Simulation summary

Task: estimate the DFT (LDA) result for LaGe<sub>2</sub>NbO<sub>8</sub> (space group I-4m2, no. 119) (remark: doubtful).
Answer: electron effective mass m* 2.34 m₀

Task: estimate the SevenNet-l3i5 (machine-learned potential) result for AuHf<sub>2</sub> (space group I4/mmm, no. 139).
Answer: V/N 20.6 Å3/atom
Measurements on AuHf2 (I4/mmm) find a volume of 20.19 Å³/atom (diffraction).

Q: What does DFT-PBEsol give for the (0001) surface of D019 Fe3Ga (space group P63/mmc) (8.2 Å film)?
A: The WF is 4.96 eV.

Task: estimate the HSE06@PBE result for the (11-20) surface of LiNbS3 (space group R-3) (9.2 Å film).
Answer: calculated minimum direct band gap 1.828 eV

Q: What does PBE0@PBE give for the (010) surface of Pb3SSe2 (space group Immm) (9.1 Å film)?
A: The calculated band gap is 2.04 eV.

Q: What does DFT-PBEsol give for Co<sub>2</sub>Fe<sub>2</sub>Mn(001) (space group C2/m, no. 12) (8.9 Å thick layer)?
A: The ⟨d<sub>NN</sub>⟩ is 2.367 angstrom, the slab thickness between the outermost nuclei is 7.741 angstrom and the shortest nearest-neighbor distance is 2.311 angstrom.

Q: What does rev-vdW-DF2 give for NbPt2Se6 (space group P-3m1) (remark: doubtful)?
A: The lattice constant c is 16.60 angstrom.

Q: What does SevenNet-0 (machine-learned potential) give for t-HfO<sub>2</sub>(100) (8.8 Å thick layer)?
A: The surface formation energy is 1.36 J m-2.

Q: What does PBE+D3(BJ) give for Bi2Sb4Se3Te6 (space group C2/m)?
A: The average interlayer distance d is 9.803 angstrom.

Q: What does DFT-PBEsol give for AlMnCrSb(001) (space group P2<sub>1</sub>, no. 4) (9.9 Å thick layer)?
A: The density of states within about 0.2 eV of the Fermi energy is 0.817 states/eV per atom, the near-E<sub>F</sub> spin polarization is -10.48 % and the maximum local spin moment is 3.455 μ_B.

Q: What does DFT (LDA) give for In3Al3SbP5 (space group Cm)?
A: The calculated band gap is 1.22 eV.

Task: estimate the DFT-r2SCAN result for GaAs.
Answer: calculated band gap 0.96 eV
Measurements on it find a band gap of 1.43 eV (zincblende).